Calculated properties

## NaTbO2 (R-3m, No. 166)
DFT (PBEsol) results
lattice parameter a: 3.409 Å
cell parameter along the c axis: 16.54 Å
mass density: 6.400 g/cm^3
mean nearest-neighbor separation: 2.351 Å

## Pd2AuTl (P42/mmc, No. 131)
DFT (r2SCAN) results
lattice parameter a: 6.753 Å
cell parameter along the c axis: 6.122 Å
mass density: 14.61 g/cm^3
mean nearest-neighbor separation: 2.830 Å

## Ti4SnC2Se (P-6m2, No. 187), at 20 gigapascals
DFT (r2SCAN) results
lattice parameter a: 3.105 Å
cell parameter along the c axis: 12.29 Å
mass density: 6.687 g/cm^3
mean nearest-neighbor separation: 2.242 Å
shortest bond length from Sn to its first coordination sphere: 2.827 Å
longest Sn bond length in the first coordination shell: 3.105 Å

## Nb2AlN (P63/mmc, No. 194)
DFT (r2SCAN) results
lattice parameter a: 2.986 Å
cell parameter along the c axis: 14.45 Å
mass density: 6.753 g/cm^3
mean nearest-neighbor separation: 2.356 Å
shortest bond length from N to its first coordination sphere: 2.196 Å
longest N bond length in the first coordination shell: 2.196 Å

## Pb2ZrSnO6 (Pmm2, No. 25), (001) plane strained biaxially by +1%
hybrid DFT (HSE06) results
lattice parameter a: 4.168 Å
b-axis length: 5.863 Å
cell parameter along the c axis: 5.856 Å
mass density: 8.359 g/cm^3
mean nearest-neighbor separation: 2.103 Å
shortest bond length from Sn to its first coordination sphere: 2.015 Å

## HfPtGe (Pnma), +1% biaxial strain in the (010) plane
DFT (r2SCAN) results
lattice parameter a: 6.702 Å
b-axis length: 3.923 Å
cell parameter along the c axis: 7.739 Å
mass density: 14.56 g/cm^3
mean nearest-neighbor separation: 2.601 Å
shortest bond length from Hf to its first coordination sphere: 2.757 Å
observed: HfPtGe (Pnma): a = 6.603, b = 3.95, c = 7.617 Å (quoted from experiment, on the paper's own axes)

## carbon dioxide phase I, at 1 gigapascals
HSE06+D3 results
lattice parameter a: 5.486 Å
mass density: 1.770 g/cm^3
mean nearest-neighbor separation: 1.161 Å
shortest bond length from O to its first coordination sphere: 1.161 Å
longest O bond length in the first coordination shell: 1.161 Å
volumetric strain: -9.962 %
observed: CO2 (pyrite type, Pa-3) at ambient pressure: a = 5.63 Å (solid); CO2 (solid, Pa-3) at ambient pressure: density 1.53 g/cm³

## Sc3YN2 (P63/mmc), -2.4% biaxial strain in the (0001) plane
DFT (r2SCAN) results
lattice parameter a: 3.167 Å
cell parameter along the c axis: 22.44 Å
mass density: 4.290 g/cm^3
mean nearest-neighbor separation: 2.361 Å
shortest bond length from N to its first coordination sphere: 2.183 Å
longest N bond length in the first coordination shell: 2.269 Å

## Hf5Pd (Cmmm, No. 65), -0.5% strain applied along the [100] axis
DFT (r2SCAN) results
lattice parameter a: 4.879 Å
b-axis length: 15.14 Å
cell parameter along the c axis: 3.343 Å
mass density: 13.43 g/cm^3
mean nearest-neighbor separation: 2.889 Å
shortest bond length from Pd to its first coordination sphere: 2.793 Å

## CsCr5Se8 (C2/m, No. 12), at 1 gigapascals
DFT (r2SCAN) results
lattice parameter a: 18.92 Å
b-axis length: 3.677 Å
cell parameter along the c axis: 9.149 Å
mass density: 5.525 g/cm^3
mean nearest-neighbor separation: 2.578 Å
shortest bond length from Cr to its first coordination sphere: 2.475 Å

## Cs2Ru4As3P (Amm2)
DFT (r2SCAN) results
lattice parameter a: 5.803 Å
b-axis length: 5.801 Å
cell parameter along the c axis: 14.38 Å
mass density: 6.353 g/cm^3
mean nearest-neighbor separation: 2.601 Å

## Mg2ZnSe2Te (I-4m2)
hybrid DFT (HSE06) results
lattice parameter a: 4.255 Å
cell parameter along the c axis: 18.16 Å
mass density: 4.035 g/cm^3
mean nearest-neighbor separation: 2.575 Å
shortest bond length from Te to its first coordination sphere: 2.747 Å
longest Te bond length in the first coordination shell: 2.747 Å